DFT results

With GGA-PBEsol, we obtain for AgIn in Imma an electronic density of states near the Fermi level (within about 0.4 eV) of 0.315 states/eV per atom.
Calculations on Pt3Fe in P4/mmm ((001) biaxial strain, ε = +2.4%) with PW91 yield an electronic density of states near the Fermi level (within about 0.4 eV) of 0.922 states/eV per atom and a largest atomic spin magnetic moment of 3.358 Bohr magnetons. In the lab, unstrained Pt3Fe (Pm-3m) shows an ordered moment of 3.3 μB (for Fe, neutron diffraction).
With r²SCAN, we obtain for Pt3Ga7 in Im-3m (remark: doubtful) an electronic density of states near the Fermi level (within about 0.4 eV) of 0.262 states/eV per atom.
With GGA-PBE, we obtain for TiMoN2 in Cc an electronic density of states near the Fermi level (within about 0.4 eV) of 0.412 states/eV per atom.
With GGA-PBE, we obtain for LaYCuO4 in Aem2 ((010) in-plane biaxial strain of +2.4%, no out-of-plane cell relaxation) an electronic density of states near the Fermi level (within about 0.4 eV) of 0.159 states/eV per atom, an E(ε) − E(0) of 12.78 meV atom⁻¹ and a mean in-plane stress (negative in compression) of 6.393 GPa.
With r²SCAN, we obtain for TaNbCN in P-6 (+1.5% biaxial strain in the (11-20) plane, other dimensions held) an electronic density of states near the Fermi level (within about 0.4 eV) of 0.331 states/eV per atom.
With vdW-DF2, we obtain for TaWCN in P-6 an electronic density of states near the Fermi level (within about 0.4 eV) of 0.157 states/eV per atom.
With PBE+D3(BJ), we obtain for TiMo2ReS8 in P3m1 ((0001) biaxial strain, ε = +1%) (remark: doubtful) an electronic density of states near the Fermi level (within about 0.4 eV) of 0.293 states/eV per atom and a spin polarization near the Fermi level of 18.03 %.
With GGA-PBEsol, we obtain for HfCo5NiGe6 in Cmm2 (+2.25% uniaxial strain along [100]) an electronic density of states near the Fermi level (within about 0.4 eV) of 0.717 states/eV per atom, a spin polarization near the Fermi level of 1.97 %, a largest atomic spin magnetic moment of 0.214 Bohr magnetons, an E(ε) − E(0) of 4.834 meV atom⁻¹ and an applied uniaxial stress (σ > 0 for tension) of 5.433 GPa.
Calculations on Ta3Nb5P8 in P3m1 with r²SCAN yield an electronic density of states near the Fermi level (within about 0.4 eV) of 0.234 states/eV per atom.
With GGA-PBEsol, we obtain for HfTiN2 in C2 ((001) biaxial strain, ε = +2.4%) an electronic density of states near the Fermi level (within about 0.4 eV) of 0.396 states/eV per atom, an E(ε) − E(0) of 18.23 meV atom⁻¹ and a mean in-plane stress (negative in compression) of 11.42 GPa.
With r²SCAN, we obtain for CrTiCN in Cm (at 4.5 GPa) an electronic density of states near the Fermi level (within about 0.4 eV) of 0.155 states/eV per atom and a largest atomic spin magnetic moment of 2.264 Bohr magnetons.
With r²SCAN, we obtain for WZrTi2Si8 in Amm2 (using the HfZrTi2Si8 cell parameters) an electronic density of states near the Fermi level (within about 0.4 eV) of 0.398 states/eV per atom.
Calculations on Pb3CdSn2Te6 in Amm2 (-3% biaxial strain in the (100) plane) with GGA-PBE (remark: doubtful) yield an electronic density of states near the Fermi level (within about 0.4 eV) of 0.125 states/eV per atom.
With r²SCAN, we obtain for SrMg4Hf in P-6m2 an electronic density of states near the Fermi level (within about 0.4 eV) of 0.910 states/eV per atom.
Calculations on Co3NiSi8 in R-3m with PBE+D2 yield an electronic density of states near the Fermi level (within about 0.4 eV) of 0.264 states/eV per atom.
Calculations on ZrC12 in Fm-3m (using the ZrB12 cell parameters) with AM05 yield an electronic density of states near the Fermi level (within about 0.4 eV) of 0.493 states/eV per atom.
Calculations on Ge2BiGaTe5 in P3m1 (P3m1 order with 40% unlike pairs) with DFT-LDA yield an electronic density of states near the Fermi level (within about 0.4 eV) of 0.334 states/eV per atom.
With GGA-PBEsol, we obtain for Ti3CN2 in C2/m ((001) in-plane biaxial strain of -3%, no out-of-plane cell relaxation) an electronic density of states near the Fermi level (within about 0.4 eV) of 0.322 states/eV per atom, an E(ε) − E(0) of 40.50 meV atom⁻¹ and a mean in-plane stress (negative in compression) of -24.07 GPa.
With GGA-PBEsol, we obtain for Mg2Cu in P6222 (ε_[1-100] = +1%, uniaxial) an electronic density of states near the Fermi level (within about 0.4 eV) of 0.329 states/eV per atom, an E(ε) − E(0) of 0.328 meV atom⁻¹ and an applied uniaxial stress (σ > 0 for tension) of 0.705 GPa.
With optB86b-vdW, we obtain for Zr2Pt2SSe7 in P3m1 an electronic density of states near the Fermi level (within about 0.4 eV) of 0.195 states/eV per atom.
With GGA-PBE, we obtain for TaZrN2 in P-6 an electronic density of states near the Fermi level (within about 0.4 eV) of 0.408 states/eV per atom.
With DFT-LDA, we obtain for FeGa2Te4 in P-42m ((001) in-plane biaxial strain of +2%, no out-of-plane cell relaxation) an electronic density of states near the Fermi level (within about 0.4 eV) of 0.475 states/eV per atom and a largest atomic spin magnetic moment of 2.963 Bohr magnetons.
With GGA-PBEsol, we obtain for TaNbN2 in P-6 (on the lattice of TaVN2) an electronic density of states near the Fermi level (within about 0.4 eV) of 0.119 states/eV per atom.